{"formula": "Ba2PO3N", "sg": "Pnma", "xc": "r2SCANh", "mean atomic volume [Å3/atom]": 16.0}
{"formula": "MnF2", "sg": "Fm-3m", "xc": "r2SCAN", "mean atomic volume [Å3/atom]": 11.4, "experiment": "MnF2 (P42/mnm): volume 13.10 Å³/atom (diffraction)"}
{"formula": "Th3P4-type Nd3Se4", "case": "(2 1 1) facet", "xc": "RPBE", "adsorption energy of atomic hydrogen at the GGA-RPBE level [eV]": -0.40}
{"formula": "NaSrZrSbO6", "sg": "F-43m", "xc": "r2SCAN", "mean atomic volume [Å3/atom]": 13.1}
{"formula": "TmNiB4", "sg": "Pbam", "case": "(2 1 1) facet", "xc": "r2SCAN", "remark": "on (211)", "r2SCAN E_act for surface dissociation of H2S (gas-phase initial state) [eV]": 0.00}
{"formula": "CuZn2AlS4", "sg": "I-42m", "case": "(1 0 1) facet", "xc": "r2SCAN", "remark": "on (101), next to Cu, S and Zn", "energy of dissociatively adsorbed H2 with adjacent fragments, using the r²SCAN functional [eV]": -0.32}
{"formula": "ZrTi2O6", "sg": "P1", "case": "(1 -1 3) facet", "xc": "r2SCAN", "surface energy σ [J m⁻²]": 1.18}
{"formula": "SrTe2", "sg": "I4/mcm", "xc": "r2SCAN", "mean atomic volume [Å3/atom]": 35.2}
{"formula": "Sr2Hf3O8", "sg": "C2/m", "xc": "r2SCAN+rVV10", "Debye average elastic wave velocity (v_m) [km/s]": 2.96, "maximum speed of sound in any direction [km/s]": 5.83, "min. single-crystal sound speed (all directions) [km/s]": 1.98, "longitudinal acoustic impedance of the polycrystalline aggregate [MRayl]": 36.9, "amorphous limit of the lattice thermal conductivity at 300 K from the Cahill model [W/(m·K)]": 0.87}
{"formula": "Ga2GeTe", "sg": "I-42d", "xc": "r2SCAN", "net spin moment [Bohr magnetons per atom]": 0.00}
{"formula": "Mg2Rh3Si", "sg": "Cmmm", "xc": "RPBE", "adsorption energy of atomic hydrogen at the GGA-RPBE level [eV]": -0.57, "CO adsorption energy (RPBE) [eV]": -1.813, "RPBE adsorption energy of H relative to that of CO [eV]": 1.24}
{"formula": "Al2SeO6", "sg": "P42/mnm", "xc": "r2SCAN", "mass per unit volume [g/cc]": 4.76, "energy above the convex hull of competing phases [meV atom⁻¹]": 34, "cohesive energy per atom [eV per atom]": 5.06}
{"formula": "PdZnIn", "sg": "Cmcm", "case": "(130) surface", "xc": "the study of adsorption in HSE06+D4 (starting from r2SCAN's structures)", "HSE06-D4 E_ad of C [eV]": 4.10, "CH3 adsorption energy (HSE06+D4) [eV]": 0.89, "ΔΔE_ads(C − CH3) with the D4-corrected HSE06 hybrid functional [eV]": 3.21}
{"formula": "Hg(SH)Br", "sg": "P63mc", "xc": "r2SCAN+rVV10", "mean atomic volume [Å3/atom]": 21.9}
{"formula": "FeCoB2", "sg": "Pmc21", "xc": "r2SCAN", "remark": "the magnetic order is undecided", "net spin moment [Bohr magnetons per atom]": 0.00}
{"formula": "CuAl2-type Cr2B", "xc": "r2SCAN", "incompressibility [GPa]": 314}
{"formula": "ordered Sc4.5Al1.5N", "sg": "P-3m1", "case": "(10-12) facet", "xc": "r2SCAN", "surface energy σ [J m⁻²]": 1.57}
{"formula": "Nd4TiSn3O14", "sg": "R-3m", "xc": "r2SCAN", "incompressibility [GPa]": 185}
{"formula": "Ag4Sb2O5", "sg": "Pnna", "xc": "HSE06", "calculated min. direct gap [eV]": 3.10, "mass per unit volume [g/cc]": 6.57, "energy above the convex hull of competing phases [meV atom⁻¹]": 201}
{"formula": "Na2CdSnSe4", "sg": "I-42m", "xc": "r2SCAN+rVV10", "mean atomic volume [Å3/atom]": 30.1}
{"formula": "Sr3Sb2Te2S4", "sg": "R-3m", "xc": "r2SCAN+rVV10", "shear elastic modulus [GPa]": 24, "Young's modulus E [GPa]": 60}
{"formula": "ordered Sr0.5Ca0.5O2", "sg": "C2", "xc": "r2SCAN", "net spin moment [Bohr magnetons per atom]": 0.00}
{"formula": "La2WN3", "sg": "Immm", "case": "neutral N vacancy", "xc": "r2SCAN", "ΔM_tot per vacancy [μ_B]": 1}
{"formula": "KDyTe2", "sg": "R-3m", "xc": "r2SCAN", "remark": "4f levels left out", "calculated band-gap energy [eV]": 1.64}